DFT results

r2SCAN predicts that SrMg3Zn [P21/m] has a formation energy of -0.1 eV per atom. r2SCAN predicts that TaZn16 [Cmcm] has a formation energy of 0.0 eV per atom. r2SCAN predicts that Co3Ga8Rh2 [No. 65] has a formation energy of -0.3 eV per atom. r2SCAN gives C4NiS8Ta8 [No. 166] a formation energy of -1.0 eV per atom. r2SCAN gives As4La2Rh3V [No. 115] a formation energy of -1.0 eV per atom. r2SCAN gives Mg2Sr3Zn9 [No. 71] a formation energy of -0.2 eV per atom. r²SCAN+rVV10 predicts that Cs3Sc2Te6Th [No. 12] has a formation energy of -1.5 eV per atom. r²SCAN+rVV10 gives RbPaBi2 [R-3m] a formation energy of -0.4 eV per atom. r2SCAN predicts that InMg3Zn8 [No. 156] has a formation energy of -0.1 eV per atom. r2SCAN gives Cu4Ti3 [No. 139] a formation energy of -0.1 eV per atom. Experiment gives it a formation enthalpy of -68 kJ/mol (calorimetry). r2SCAN predicts that AlPdRuSc [No. 47] has a formation energy of -0.9 eV per atom. r2SCAN gives Cm6ZrO12 [No. 148] a formation energy of -3.4 eV per atom.